First-principles data

We ran DFT-HSE06 on Na7Ge2SbO10 [No. 12] and found that its calculated band gap E_g is 3.97 eV.
When ScNi2Sb [Fm-3m] is calculated with DFT-r2SCAN, the shear modulus is 38 GPa and the Young's modulus is 104 GPa.
When FeLa2NaO6 [No. 148] is calculated with r²SCAN+U, the theoretical density is 6.10 g/cm^3 and the formation energy ΔE_cp relative to the most competing phases is 15 meV per atom.
When Ga3NiCo4Fe2 [No. 166] is calculated with DFT-PBEsol, the magnetic moment per atom is 0.00 Bohr magnetons per atom.
When Ba2TlO3Br [No. 187] is calculated with DFT-r2SCAN, the magnetic moment per atom is 0.00 Bohr magnetons per atom.
When RbICl4 [I4/mcm] is calculated with DFT-r2SCAN, the r2SCAN electronic dielectric constant is 3.54.
When InLi5 [No. 12] is calculated with DFT-r2SCAN, the V/N is 18.5 A^3/atom.
When PaCeRa2O6 [No. 12] is calculated with DFT-r2SCAN, the V/N is 18.2 A^3/atom.
When Cd2SiO4 (cadmium orthosilicate) [No. 122] is calculated with DFT-PBE, the theoretical density is 5.27 g/cm^3, the formation energy ΔE_cp relative to the most competing phases is 15 meV per atom and the cohesive energy is 4.46 eV atom⁻¹.
We ran DFT-HSE06 on CuBeInS3 [P21] and found that its calculated smallest direct gap is 2.16 eV.
When orthorhombic FeMnP is calculated with DFT-r2SCAN, the V/N is 11.6 A^3/atom.
We ran DFT-r2SCAN on OsTa3 [No. 225] and found that its shear modulus is 99 GPa and its Young's modulus is 265 GPa.
When RuRb2F6 [No. 164] is calculated with DFT-PBE, the formation enthalpy is -2.33 eV atom⁻¹.
When WSeBr3 [No. 12] is calculated with DFT-HSE06, the calculated smallest direct gap is 1.83 eV.
We ran DFT-r2SCAN on LaC8 [No. 70] and found that its formation enthalpy is -0.08 eV atom⁻¹.
We ran DFT-r2SCAN on LaMnTl [P4/nmm] and found that its maximum magnetic moment on an individual atom is 4.27 μB, its saturation magnetisation μ_0M_s is 0.00 T, its magnitude of the spin polarization at the Fermi level is 0.0 % and its magnetic energy difference ΔE = E_other − E_FM (lowest-energy other order) is -135 meV per magnetic atom.
We ran DFT-PBEsol on ZrHgZn [P63mc] and found that its V/N is 18.7 A^3/atom.
When Ba3Nb4O12 [P4/mmm] is calculated with DFT-PBEsol, the V/N is 13.8 A^3/atom.
We ran DFT-r2SCAN on SrBa3B8O16 [No. 3] and found that its formation enthalpy is -2.89 eV atom⁻¹.
We ran r²SCAN+rVV10 on Sc5S6 [No. 12] and found that its magnetic moment per atom is 0.00 Bohr magnetons per atom.
When YLaB8 [No. 65] is calculated with DFT-PBE, the V/N is 10.7 A^3/atom.
We ran DFT-PBE on Rb2LiCuBr4 [Fddd] and found that its magnetic moment per atom is 0.00 Bohr magnetons per atom.
Experimentally, Bi3SbO7 (P-1) has a volume of 14.88 Å³/atom (diffraction). When Bi3SbO7 [No. 2] is calculated with DFT-r2SCAN, the V/N is 15.0 A^3/atom.
We ran r²SCANh on half-Heusler CaLiP [No. 216] and found that its formation enthalpy is -1.12 eV atom⁻¹.
We ran r²SCAN+rVV10 on CuRbBr3Cl [No. 5] and found that its calculated band gap E_g is 0.62 eV.
In the lab, Co2P (Pnma) shows a density of 7.55 g/cm³ (X-ray). When Co2P (dicobalt phosphide) [No. 225] is calculated with DFT-PBE, the theoretical density is 7.21 g/cm^3, the formation energy ΔE_cp relative to the most competing phases is -113 meV per atom, the cohesive energy is 5.08 eV atom⁻¹ and the DOS at E_F is 0.50 per eV per atom.
We ran DFT-r2SCAN on Co2FeMn5As2 [No. 131] and found that its theoretical density is 7.18 g/cm^3, its cohesive energy is 3.81 eV atom⁻¹ and its DOS at E_F is 0.39 per eV per atom.
When Tl2HfBr6 (thallium hafnium bromide) [No. 128] is calculated with rev-vdW-DF2, the energy required to release solid Br is 1.79 eV per Br atom.
When In2HgK2O5 [No. 2] is calculated with DFT-r2SCAN, the formation enthalpy is -1.53 eV atom⁻¹.
We ran DFT-PBE on CaMoSiN4 [I-4] and found that its magnetic moment per atom is 0.00 Bohr magnetons per atom.
We ran DFT-r2SCAN on LiMnPtSi [F-43m] and found that its magnetic moment per atom is 1.00 Bohr magnetons per atom.
When CsPaF6 [Cmme] is calculated with DFT-PBEsol, the magnetic moment per atom is 0.00 Bohr magnetons per atom.